Experiment gives LaPd3B (Pm-3m) at ambient pressure a volume of 15.13 Å³/atom (diffraction). Within PET-MAD-S 1.6 (machine-learned potential), LaPd3B (space group Pm-3m) (at 8 GPa) is found to have a cell volume per atom of 15.9 Å³ per atom.
Experimentally, unstrained TiN (Fm-3m) has a volume of 9.49 Å³/atom (diffraction). rock-salt titanium(III) nitride (ε_[110] = +1%, uniaxial) was studied in MEAM (force field), where its cell volume per atom equals 9.6 Å³ per atom.
Sr3AsBi (space group Pm-3m, no. 221) was studied in PET-OMat-S+D3(BJ) (machine-learned potential), where its cell volume per atom equals 39.2 Å³ per atom.
Within PET-MAD-S 1.6 (machine-learned potential), Ti4Si3Ge (space group P2/m) (-0.75% uniaxial strain along [100]) (remark: doubtful) is found to have a cell volume per atom of 14.8 Å³ per atom.